* WSiGe(010) slab in Cmmm, 4.0 Å thick film: DFT (r2SCAN) vacuum work function 4.52 eV
* MoPt, (100) film, about 11 Å thick ({0001} on the underlying hexagonal axes): DFT (PBE) vacuum work function 5.09 eV
* Cu2ScN2Cl(11-20) slab in P-6m2, 6.3 Å thick film: AM05 vacuum work function 4.45 eV
* IrCo2Ag in Pmmm, (110) surface, 4.3 Å film: DFT (PBEsol) vacuum work function 5.09 eV
* AgCaAs(11-20) slab in P63/mmc, 6.6 Å thick film: DFT (PBEsol) vacuum work function 4.44 eV
* fluorite-type cobalt disilicide(111) slab, 9.2 Å thick film: DFT (LDA) vacuum work function 5.33 eV [measured: CoSi2 (Fm-3m): work function = 4.62 eV (polycrystal)]
* Ti2Ni(111) slab in Fm-3m, 16.7 Å thick film: DFT (PBEsol) vacuum work function 3.02 eV
* SnHfSe4, nanosheet: DFT (PBEsol) vacuum work function 5.81 eV
* VTiS2, film with its surfaces parallel to the (010) planes, ~12 Å thick, indexed on the ordered crystal's axes, outermost Ti replaced by Hf: DFT (PBE) vacuum work function 3.58 eV
* IrTiSi2(010) slab in Pmc21, 4.6 Å thick film: DFT (PBEsol) vacuum work function 4.85 eV
* Ti2CN(11-20) slab in R-3m, 9.1 Å thick film: vdW-DF2 vacuum work function 3.64 eV
* FeGa in Pm-3m, (110) surface, 8.1 Å film: DFT (r2SCAN) vacuum work function 4.58 eV
* NbTi2Hf2N5(010) slab in Imm2, 6.6 Å thick film: DFT (r2SCAN) vacuum work function 2.42 eV
* zinc tin nitride(11-20) slab in P-6m2, 7.3 Å thick film: DFT (PBEsol) vacuum work function 4.50 eV [measured: ZnSnN2 (Pna21): work function = 4.04 eV (film, (001) face, UPS)]
* TaIrSi in Pnma, (010) surface, 7.6 Å film: DFT (PBEsol) vacuum work function 4.95 eV
* antimony telluride(010) slab in Immm, 6.3 Å thick film: PBE+D3(BJ) vacuum work function 3.82 eV [measured: Sb2Te3 (R-3m): work function = 4.45 eV (bulk material value)]
* copper(110) slab, 6.3 Å thick film: WC vacuum work function 4.46 eV [measured: work function = 4.7 eV (fcc, (110) face)]
* niobium phosphide(110) slab in I41md, 8.2 Å thick film: DFT (PBE) vacuum work function 4.06 eV
* TiAl in P-3m1, (10-10) surface, 5.1 Å film: DFT (PBEsol) vacuum work function 4.23 eV
* RuIr in R-3m, (11-20) surface, 8.1 Å film: PW91 vacuum work function 4.35 eV
* CdCo2Si(110) slab in P4/mmm, 5.9 Å thick film: DFT (PBEsol) vacuum work function 4.55 eV
* ordered Sc0.6In0.4N(100) slab in C2/m, 4.6 Å thick film: DFT (r2SCAN) vacuum work function 5.07 eV
* In2Sc2YN5(100) slab in C2/m, 18.7 Å thick film: DFT (PBE) vacuum work function 4.98 eV
* silver(111) slab, 14.0 Å thick film: PBE+D3 vacuum work function 4.45 eV [measured: work function = 4.48 eV ((111) face)]